| crystal | space group | case | lab value | theory | remark | result |
|---|---|---|---|---|---|---|
| Cu2CoI4 | Fmm2 | +2.25% (001) biaxial strain, out-of-plane dimension fixed | - | r²SCAN | - | highest spin moment of any atom 2.410 μB; optical transition energy (median) 5.391 eV; strain energy per atom 4.317 meV per atom; mean biaxial stress (tension positive) 1.031 GPa |
| BaGdO6I | P312 | - | - | HSE | - | highest spin moment of any atom 6.839 μB |
| LiAgVF6 | P312 | - | - | vdW-DF-cx | - | highest spin moment of any atom 1.007 μB |
| Sr3NiO4 | Pm-3m | - | - | LC-ωPBE | not the ground state | highest spin moment of any atom 1.773 μB |
| TiMnO3 | R3c | -0.8% biaxial strain in the (0001) plane | unstrained TiMnO3 (R3c): ordered moment = 3.9 μB (for Mn, 2 K, neutron diffraction) | GGA-PBEsol | - | highest spin moment of any atom 4.029 μB; strain energy per atom 1.386 meV per atom; mean biaxial stress (tension positive) -2.408 GPa |
| CdCoAl4O8 | F-43m | - | - | PBEsol+SOC | - | highest spin moment of any atom 2.536 μB; largest absolute orbital contribution to an atom's magnetic moment 0.177 μB |
| Fe3GaCd2 | P4/mmm | - | - | GGA-PBEsol | doubtful: the cells may differ in a second way, such as a distortion that only some of them made, so their differences needn't come from the stated change | highest spin moment of any atom 2.544 μB; E_MAE (easy axis > 0) 0.003 meV per atom; magnetocrystalline anisotropy energy per unit volume (positive values favor an easy axis) 0.029 MJ/m³; M_orb for the most magnetic atomic species 0.078 μB |
| CsCrTe2 | R3m | - | - | MGGAC | - | highest spin moment of any atom 3.304 μB |
| Mn3AuN | P-4m2 | +3% biaxial strain in the (110) plane | - | HSE | - | highest spin moment of any atom 4.131 μB |
| Ba4TiSn2RuO12 | R-3m | - | - | BEEF-vdW | - | highest spin moment of any atom 1.408 μB |
| RuAgF6 | R-3 | uniaxial strain ∥ [0001]: +2.4%, transverse dimensions constant | - | r²SCAN | - | highest spin moment of any atom 2.113 μB |
| TiV2NbO8 | C222 | - | - | HSE | - | highest spin moment of any atom 1.468 μB |
| TiOF (titanium(III) oxyfluoride) | P4_12_12 | fixed VOF cell | - | HSE | - | highest spin moment of any atom 0.726 μB |
| CrSCl (chromium sulfide chloride) | Pmmn | - | - | HSEsol | - | highest spin moment of any atom 3.021 μB |
| C30H16N9 | P-1 | - | - | r2SCAN+D3(BJ) | - | highest spin moment of any atom 0.088 μB |
| BaIrPtO6 | P312 | -0.5% biaxial strain in the (0001) plane | - | r²SCAN | - | highest spin moment of any atom 1.365 μB; strain energy per atom 0.571 meV per atom; mean biaxial stress (tension positive) -1.026 GPa |
| HNiOF | R3m | spin arrangement: tetrahedral | - | GGA-PBEsol | - | highest spin moment of any atom 1.559 μB; total energy relative to the ferromagnetically initialised calculation 7.656 meV per Ni atom |
| RbCuInF6 | P312 | - | - | GGA-PBEsol | - | highest spin moment of any atom 0.746 μB |
| Cr2OTeBr2 | Pmmn | at 1 GPa | - | HISS | - | highest spin moment of any atom 3.154 μB |
| VWO5 | Cm | - | - | HSE | - | highest spin moment of any atom 1.007 μB |
| Pb4MnSe2Te3 | I4mm | +1.2% biaxial strain in the (001) plane | - | GGA-PBEsol | not the ground state | highest spin moment of any atom 4.384 μB; strain energy per atom 3.137 meV per atom; mean biaxial stress (tension positive) 1.382 GPa |
| TlMnF3 (thallium manganese fluoride) | Pm-3m | - | ordered moment = 4.9 μB (for Mn, neutron powder diffraction) | GGA-PBEsol | - | highest spin moment of any atom 4.477 μB |
| Li3UO4 | I4/mmm | - | - | r2SCAN+SOC | - | highest spin moment of any atom 1.067 μB; largest absolute orbital contribution to an atom's magnetic moment 0.501 μB |
| LuVO3 perovskite | - | - | ordered moment = 1.18 μB (distorted perovskite, for V, 4.2 K, neutron diffraction) | HSE | - | highest spin moment of any atom 1.855 μB |
| Ni3Ga4O6F6 | I-43m | - | - | r²SCAN | - | highest spin moment of any atom 1.750 μB |
| NpF3 (neptunium trifluoride) | P6_3/m | - | - | GGA-PBEsol | - | highest spin moment of any atom 3.453 μB |
| Ti3VTe6 | R-3 | - | - | HISS | - | highest spin moment of any atom 2.772 μB |
| Mn5SeTe4 | I-4m2 | spins alternating (110) planes | - | HSE | - | highest spin moment of any atom 4.485 μB |
| defect chalcopyrite manganese gallium selenide | - | uniaxial [001] strain of +0.5% | unstrained MnGa2Se4 (I-4): ordered moment = 4.8 μB (for Mn, neutron powder diffraction at 4.2 and 3 K) | r²SCAN | - | highest spin moment of any atom 4.382 μB; optical transition energy (median) 5.419 eV; strain energy per atom 0.067 meV per atom; axial stress under uniaxial loading (tensile positive) 0.157 GPa |
| C10H14N4NiO10 | P-1 | - | - | HSE | - | highest spin moment of any atom 1.757 μB |
| Mn4Ir3PtSn4 | P-43m | spin arrangement: tetrahedral | - | BLYP | - | highest spin moment of any atom 3.472 μB; E − E(FM start) -72.84 meV per Mn atom; mean density of states in a window of roughly ±0.4 eV centred on E_F 0.693 states/eV per atom |
| antifluorite potassium hexachlororhenate(IV) | Fm-3m | uniaxial [001] strain of -1.5% | unstrained K2ReCl6 (Fm-3m): ordered moment = 2.7 μB (for Re, neutron diffraction) | TASK | not the ground state | highest spin moment of any atom 2.466 μB |